Simulation summary

r²SCAN gives the (110) thortveitite-type O7Si2Y2 surface an E_surf of 1.12 J m-2.
PBE0 predicts that C3Ca3N6O4Si2 (P-31m) has an average volume per atom of 14.2 Å3/atom.
r2SCAN+rVV10 gives Cs3In2As3 (cesium indium arsenide) (C2/m) a shear modulus μ of 8 GPa and a Young's modulus E of 20 GPa.
r²SCAN predicts that Fe4Co8Ga3Si (iron cobalt gallium silicide) (R-3m) has a calculated band gap of 0.00 eV.
Meep, on r2SCAN predicts that Ti3WN4 (titanium tungsten nitride) (Pm-3m) has a polarization extinction ratio (PER) of the wire grid at 365 nm of 9.7 dB and a WGP transmission T (λ = 365 nm) of 59 %.
r²SCAN predicts that Mg4HgS5 (magnesium mercury sulfide) (I4/m) has a magnetic moment of 0.00 Bohr magnetons per atom.
r²SCAN gives Hf6O (R-3) a mass per unit volume of 13.28 g/cm³, an energy above the lowest-energy combination of other phases of -23 meV/atom, a crystal binding energy relative to isolated atoms of 6.73 eV/atom and an electronic density of states at the Fermi level N(E_F) of 0.26 per eV per atom.
PBEsol predicts that Li4C4Sb (P21/m) has a bulk modulus B of 80 GPa.
r²SCAN predicts that the (101) AsNaS4Sr2Y2 surface (C2/m) has an E_surf of 0.54 J m-2.
r²SCAN predicts that the (11-1) facet of Cs3AlO3 (cesium aluminum oxide) (C2/m) has a valence band maximum below the vacuum level of 2.41 eV.
r2SCAN with independent particles and HSE06's gap, at 420 nm gives Ge3Hf4O16Rb4 (P1) (gap: HSE06, wavelength: 420, thickness: 500) a sub-direct-gap refractive index n(420 nm) of 1.67 and a birefringence at 420 nm (if below the direct band gap) of 0.006.
As measured, Bi2Sb (R-3m) has a density of 8.886 g/cm³ (287.15 K, specific gravity of Bi-Sb alloy). r2SCAN+rVV10 gives Bi2Sb (bismuth antimonide) (Imma) a mass per unit volume of 8.76 g/cm³, an energy above the lowest-energy combination of other phases of 22 meV/atom, a crystal binding energy relative to isolated atoms of 2.59 eV/atom and an electronic density of states at the Fermi level N(E_F) of 0.10 per eV per atom.
PBEsol predicts that BeZrSe (beryllium zirconium selenide) (P-3m1) has a heat of formation of -0.69 eV/atom.
r2SCAN+rVV10 predicts that the (111) facet of Sr2AuSb (strontium gold antimonide) (Fm-3m) (remark: may be polar) has an E_surf of 0.74 J m-2.
r²SCAN predicts that V6CoSi (Pm-3) has a magnetic moment of 0.00 Bohr magnetons per atom.
HSE06 gives Br5CsGe2 (P1) (window: 150 450) a dS/dΩ of the strongest Raman line within 150–450 cm⁻¹ (HSE06) of 601.2 10⁻⁹ per cm and steradian, a HSE06 Raman efficiency summed over all non-longitudinal modes between 150 and 450 cm⁻¹ of 1374.2 10⁻⁹ per cm and steradian and a fraction of the full spectrum's integrated Raman intensity due to the strongest line from 150 to 450 cm⁻¹, calculated with HSE06 of 18 %.
Experiment gives Bi2Mg3 (P-3m1) a formation enthalpy of -150 kJ/mol (298 K, thermochemical tables). r²SCAN gives alpha-Bi2Mg3 a heat of formation of -0.32 eV/atom.
r²SCAN gives Al2MgN4Si (Pnma) a r2SCAN-calculated ε_inf of 4.12.
r2SCAN+rVV10 gives MgBe3Se4 (magnesium beryllium selenide) (I-42m) a shear modulus μ of 39 GPa and a Young's modulus E of 99 GPa.
In the lab, Ga2O3 (C2/m) shows a formation enthalpy of -1080 kJ/mol (298 K). r²SCAN predicts that κ-Ga2O3 (Pna21) has a heat of formation of -2.07 eV/atom.
rev-vdW-DF2 gives PbSb2Te4 (R-3m) a mass per unit volume of 6.92 g/cm³ and an energy above the lowest-energy combination of other phases of -6 meV/atom.
HSE06 predicts that LaY7O12 (lanthanum yttrium oxide) (C2/c) (remark: without LO-TO splitting) has a highest phonon wavenumber at q = 0 (without LO–TO splitting) of 591 cm^-1.
HSE06 predicts that PbTi3O7 (lead titanium oxide) (P21/m) has a calculated band gap of 3.64 eV.
In experiments on FeO4W (P2/c), the formation enthalpy is -1155 kJ/mol (298 K). r2SCAN+U predicts that wolframite-type FeO4W has a heat of formation of -2.04 eV/atom.
r2SCAN+rVV10 predicts that LiAgHg2CdTe4 (P-42m) (remark: without spin-orbit coupling) has a calculated band gap of 0.13 eV.
MPB, on r2SCAN with the gap of HSE06 predicts that B3BiO6 (P21) has a shortest anomalous-dispersion wavelength λ_min of a waveguide of 578 nm.
r²SCAN predicts that TiNb6MoC8 (titanium niobium molybdenum carbide) (Fm-3m) has a mass per unit volume of 7.52 g/cm³, an energy above the lowest-energy combination of other phases of 38 meV/atom, a crystal binding energy relative to isolated atoms of 7.47 eV/atom and an electronic density of states at the Fermi level N(E_F) of 0.31 per eV per atom.
HSE06 predicts that wurtzite AlN (P63mc) (temperature: 500) has a κ_L along the highest-κ_L direction (BTE, HSE06, 500 K) of 163.31 W/mK, a κ_L,avg (500 K, isotopically pure, BTE, HSE06) of 158.95 W/mK, a four-phonon scattering rate normalized to the total rate for heat-carrying phonons at 500 K (BTE at the HSE06 level) of 4.3 %, a phonon mean-free-path at a normalised accumulated thermal conductivity of 0.5 at 500 K (Peierls–Boltzmann equation, HSE06) of 93.8 nm, an a-axis lattice thermal conductivity at 500 K (BTE, HSE06) of 163.31 W/mK and a HSE06 phonon thermal conductivity in the b direction at 500 K from Boltzmann transport theory of 163.31 W/mK.
r²SCAN predicts that Zr2CH2 (P-3m1) has a bulk modulus B of 176 GPa.
r2SCAN+U gives B2CrO6Zn (R-3) a calculated lowest direct bandgap of 0.68 eV.
r²SCAN gives CMg10N5O9TaTi4 (P3m1) a width of the hyperbolic energy window of 0.41 eV, a CIELAB chroma of 23, a color coordinate L* of 39, an a* (+ red, − green) of 23, a b* color value (+ yellow, − blue) of -3 and a lowest of the three principal plasma energies of 0.00 eV.
r²SCAN gives Ba3Ta5O15 (P4/mbm) a shear modulus μ of 108 GPa and a Young's modulus E of 273 GPa.